{"formula": "gamma-germanium nitride", "xc": "PBE", "lowest optical-branch frequency at the BZ center (negative for an imaginary mode) [cm-1]": 142.7, "mean electronic dielectric constant ε∞": 7.079, "static refractive index n(0) averaged over directions": 2.661, "ne − no": 0.000, "observed": "refractive index = 2.4 (Brillouin scattering combined with laser ultrasonics)"}